Computed values

Compound, Symmetry, Case, Method, Cell volume per atom [Å³/atom], experiment
Sr3Fe2O5, Immm, at 4 GPa, SevenNet-l3i5 (machine-learned potential), 14.4, -
MoSi2-type Au2Al, -, under biaxial strain of -1% in the (001) plane, DFT (PBEsol), 16.0, -
Mg4Cu2In, R-3m, -, DFT (r2SCAN), 18.6, -
AuBe5-type HfNi5, -, -, DFT (r2SCAN), 12.1, -
Hf2ZrTiSi2, Fmm2, -, r²SCAN+SOC, 18.0, -
GaAl2BN4, I-42m, at 3 GPa, PET-MAD-S 1.6 (machine-learned potential), 9.2, -
Zr5Ru3, P4/mmm, -2.25% strain applied along the [110] axis, CHGNet 0.3.0 (machine-learned potential), 19.3, -
AgZnSn, P63mc, -, DFT (r2SCAN), 23.1, -
InAl5Sb6, P3m1, -, hybrid DFT (HSE06), 30.3, -
Ca3MgSe4, P-43m, -, PET-OMAD-S (machine-learned potential), 32.2, -
Ca2ZnAl, Cmcm, -, HSE12s, 26.0, -
RbAsTe2, R3m, -, DFT (r2SCAN), 34.1, -
CuHg2InTe4, Cm, -, HISS, 32.4, -
Co5Pd, P-3m1, at 15 GPa, hybrid DFT (HSE06), 11.4, -
lithium niobate-type magnesium metatitanate, -, -1% strain applied along the [0001] axis, DFT (r2SCAN), 10.1, unstrained MgTiO3 (R-3): volume = 10.25 Å³/atom (diffraction)
Y3Co2Pd, P4/mmm, -, DFT (r2SCAN), 20.1, -
magnesium boron nitride, P4/mmm, -, rVV10, 10.9, Mg3BN3 (P63/mmc): volume = 12.46 Å³/atom (diffraction)
RbKPtC2, P3m1, -, AM05, 25.3, -
ordered Cd0.5Zn0.5Se, P-4m2, under biaxial strain of +2% in the (001) plane, DFT (r2SCAN), 26.0, -
Al2PtPd, P4/mmm, -, PET-OMat-S (machine-learned potential), 14.7, -
LaRu2GeP, I4mm, -1% biaxial strain in the (001) plane, SevenNet-0 (machine-learned potential), 18.4, -
Mg4LaCd, P4/mmm, -, PET-OMAD-S (machine-learned potential), 23.9, -
TiAl3-type NbGa3, -, +1.6% strain applied along the [001] axis, PET-OMat-S (machine-learned potential), 16.3, unstrained NbGa3 (I4/mmm): volume = 15.69 Å³/atom (diffraction)
TaRh2, Cmmm, -, optB88-vdW, 15.2, -
Mg2Nb2O7, C2/m, -, DFT (PBEsol), 13.5, -
sodium hydrogen difluoride, R-3m, -, DFT (PBEsol), 12.0, volume = 11.98 Å³/atom (diffraction)
LiCuGa2Se4, I-4, +1.5% strain applied along the [110] axis, DFT (PBEsol), 22.2, -
CaSiAs2, I-42d, -, DFT (r2SCAN), 24.2, -
Rb2Na2ZrS3Se, P1, -, PET-OMat-S (machine-learned potential), 37.6, -
InGa4As5, I-4, -, GFN1-xTB (tight binding), 24.2, -
RbScTe2, R3m, -, PET-OMat-S (machine-learned potential), 34.9, -
V4ZnSnC2, P-6m2, -, DFT (r2SCAN), 12.6, -